| Formula | Space group | System | Method | Remark | Result | experiment |
|---|---|---|---|---|---|---|
| monoclinic Pd8SbAs2 | C2/m, no. 12 | - | r2SCAN | - | K_0 148 GPa | - |
| monoclinic RbAm(CO3)2 | C2/c, no. 15 | - | r2SCAN | - | computed bandgap energy 0.63 eV | - |
| monoclinic Na2CeUSe4 | P2/m, no. 10 | - | r2SCAN+rVV10 | - | average volume per atom 27.1 Å3/atom | - |
| rhombohedral FeSiP3O11 | R-3c, no. 167 | - | r2SCAN+U | - | mean Bader effective charge Q_B of Fe 2.11 e; mean Bader effective charge Q_B of Si 3.37 e; mean Bader effective charge Q_B of P 3.90 e; mean Bader effective charge Q_B of O -1.56 e | - |
| trigonal NaSnP | P3m1, no. 156 | - | r2SCAN+rVV10 shifted to the HSE06 gap | - | computed excess of the optical onset over the energy gap 0.95 eV; photon energy at which the direct absorption coefficient reaches 10 μm⁻¹ 2.28 eV; absorption coefficient at 589 nm from direct transitions 1.5 per μm; ideal solar cell efficiency η (thickness L = 0.5 μm, direct absorption) 10.4 % | - |
| rhombohedral Tl2PtU3O12 | R-3m, no. 166 | - | r2SCAN | - | m_h* (ab plane) 1.3 m0; effective mass of holes in the c direction 2.7 m0 | - |
| antiperovskite Nd3PbN | Pm-3m, no. 221 | - | r2SCAN+rVV10 | - | K_0 85 GPa | - |
| tetragonal Ba3SrIn4 | P4/mmm, no. 123 | - | r2SCAN | - | magnetic moment per atom 0.00 Bohr magnetons per atom | - |
| trigonal PaP2O6F2 | P-3m1, no. 164 | - | HSE06 | - | computed bandgap energy 3.57 eV | - |
| tetragonal ThCo2Sn2 | P4/nmm, no. 129 | - | r2SCAN | - | average volume per atom 19.9 Å3/atom | - |
| tetragonal SrAlSn3 | I4mm, no. 107 | - | r2SCAN | - | DOS at E_F with SOC 0.32 per eV per atom | - |
| monoclinic TiCoZn2 | P21/m, no. 11 | - | r2SCAN | - | plasma frequency ω_p 2.40 eV; RMS Fermi velocity 2.32 ×10⁵ m/s; ρ·λ 21.1 ×10⁻¹⁶ Ω m²; smallest principal plasma frequency 1.51 eV; maximum plasma frequency 3.42 eV; resistivity × MFP along the best axis 10.6 ×10⁻¹⁶ Ω m² | - |
| mullite-type YMn2O5 | - | - | r2SCAN+U | - | mean Bader effective charge Q_B of Y 2.28 e; mean Bader effective charge Q_B of Mn 1.91 e; mean Bader effective charge Q_B of O -1.22 e | - |
| orthorhombic LuRhAl | Pnma, no. 62 | - | r2SCAN | - | V_zz at the Al nucleus -1.40 ×10²¹ V/m²; EFG asymmetry parameter η at the Al site 0.25; absolute value of the nuclear quadrupole coupling constant of aluminum 4.98 MHz; highest pure quadrupole resonance frequency of aluminum 1.47 MHz | - |
| tetragonal Nb2CrPd9 | P4/mmm, no. 123 | - | r2SCAN | - | plasma frequency ω_p 2.60 eV; RMS Fermi velocity 3.73 ×10⁵ m/s; ρ·λ 30.9 ×10⁻¹⁶ Ω m²; smallest principal plasma frequency 1.80 eV; maximum plasma frequency 2.92 eV; resistivity × MFP along the best axis 24.4 ×10⁻¹⁶ Ω m² | - |
| KLuMgTe3 | Cmcm | - | r2SCAN+rVV10 | - | mean Bader effective charge Q_B of K 0.82 e; mean Bader effective charge Q_B of Lu 1.82 e; mean Bader effective charge Q_B of Mg 1.60 e; mean Bader effective charge Q_B of Te -1.41 e | - |
| orthorhombic CsKSe | Pnma, no. 62 | - | r2SCAN+rVV10 shifted to the HSE06 gap | - | RI (long-wavelength limit) 1.94; high-frequency dielectric constant ε_∞ 3.77; refractive index n (λ = 589 nm) 2.04; optical anisotropy Δn in the long-wavelength limit 0.013; optical anisotropy Δn (589 nm) 0.020; Abbe number V_d 13 | - |
| Sc2NiZn | P4/mmm | - | r2SCAN | metallic, and in good metals electrons carry most of the heat | K/μ 2.01; longitudinal wave speed c_L 5.54 km s⁻¹; shear wave velocity 3.03 km s⁻¹; average sound velocity 3.38 km s⁻¹; Debye temperature 392 K; minimum lattice thermal conductivity 0.98 W/(m·K) | - |
| half-Heusler TiPtSn | - | - | r2SCAN | - | r2SCAN band gap without spin-orbit coupling 0.98 eV | - |
| Cs3MnF7 | P4/mbm | - | r2SCAN+U shifted to the HSE06 gap | - | RI at 589 nm (polarization ⊥ c) 1.58; refractive index for 589 nm light polarised parallel to the c-axis 1.59 | - |
| tetragonal HfIr4Zn2Ga | P4/mmm, no. 123 | - | r2SCAN | - | hafnium 5d occupation number per atom 3.1; centroid of the occupied Hf 5d PDOS (E_F = 0) -3.61 eV; iridium 5d occupation number per atom 8.2; centroid of the occupied Ir 5d PDOS (E_F = 0) -2.96 eV; zinc 3d occupation number per atom 10; centroid of the occupied Zn 3d PDOS (E_F = 0) -7.28 eV | - |
| KCaBr3 | Cmcm | - | r2SCAN+rVV10 | - | average volume per atom 31.4 Å3/atom | - |
| Y5O4(TeO3)2Cl3 | C2/m | - | r2SCAN | - | electron band mass 1.20 m0 | - |
| cubic LiNbRuSn | F-43m, no. 216 | 99Ru Mössbauer parameters | r2SCAN | - | δ_IS (Ru, rel. to Ru metal) -0.22 mm/s; Ru quadrupole coupling constant 0.00 mm/s | - |
| monoclinic Sr3Mg2In4 | C2/m, no. 12 | - | r2SCAN | - | unscreened plasma energy of the conduction electrons 3.07 eV; minimum unscreened plasma energy over polarizations 2.69 eV; lowest-energy plasmon 10.46 eV; −Re(ε)/Im(ε) at a wavelength of 633 nm 0.22; absorptance averaged over the solar spectrum in the opaque limit 42 %; daylight transmission at 10 nm thickness 28 % | - |
| orthorhombic VFeCoPt | Pmmm, no. 47 | - | r2SCAN | metallic, and in good metals electrons carry most of the heat | K/μ 1.56; longitudinal wave speed c_L 5.42 km s⁻¹; shear wave velocity 3.19 km s⁻¹; average sound velocity 3.53 km s⁻¹; Debye temperature 449 K; minimum lattice thermal conductivity 1.2 W/(m·K) | - |
| YTe | P63/mmc | - | r2SCAN+rVV10 | - | average volume per atom 29.0 Å3/atom | YTe (Fm-3m): volume 28.30 Å³/atom (diffraction) |
| monoclinic Y6Ni2N | P21/c, no. 14 | - | r2SCAN | - | G 27.5 GPa; E 72.5 GPa; Poisson ratio 0.32; ρ 5.31 g/cm^3; hydrostatic bulk modulus 65.9 GPa; universal elastic anisotropy index 0.19 | - |
| orthorhombic NiCr2O4 | Ima2, no. 46 | - | r2SCAN+U | - | average volume per atom 10.3 Å3/atom | NiCr2O4 (I41/amd): volume 10.07 Å³/atom (diffraction) |
| tetragonal Cs2CdCrBr6 | I4/mmm, no. 139 | - | r2SCAN+U+rVV10 | - | m_h* (ab plane) 1.8 m0; effective mass of holes in the c direction 1.1 m0 | - |
| tetragonal Y4In3Al | P4/mmm, no. 123 | - | r2SCAN | - | absorptive part of the interband relative permittivity at 0.5 eV 16; absorptive part of the interband relative permittivity at 0.75 eV 21; absorptive part of the interband relative permittivity at 1 eV 32; absorptive part of the interband relative permittivity at 1.25 eV 40; absorptive part of the interband relative permittivity at 1.5 eV 36; absorptive part of the interband relative permittivity at 2 eV 26 | - |
| TaNbO4 | P2/c | - | r2SCAN | - | R at λ = 450 nm 22 %; R at λ = 550 nm 31 %; R at λ = 633 nm 32 %; R at λ = 650 nm 32 % | - |